According to DFT-r2SCAN, MgO (Fm-3m) has a volume of 9.3 Å³/atom. Experimentally, it has a volume of 9.34 Å³/atom (diffraction).
According to r²SCAN+rVV10, Hg₂IK₂ (P6₃/mmc) has a volume of 36.9 Å³/atom.